Computed values

According to GGA-PBEsol, tetragonal scheelite BiVO4 (I41/a) (-2% biaxial strain in the (001) plane) has a static permittivity of 42.5. In the lab, unstrained BiVO4 (C2/c) shows a static permittivity of 68 (polycrystal, microwave measurement at 5 GHz). At the r²SCAN level, Na3AuSe2 (No. 167) (with the lattice vectors of Na3AuS2) shows a static permittivity of 7.0. At the GGA-PBEsol level, CaBi2ZrO6 (R3) (at 6 GPa) shows a static permittivity of 32.6. According to GGA-PBEsol, hexagonal LiO (P63/mmc) (+4.5% shear strain between [0001] and [11-20]) has a static permittivity of 9.6.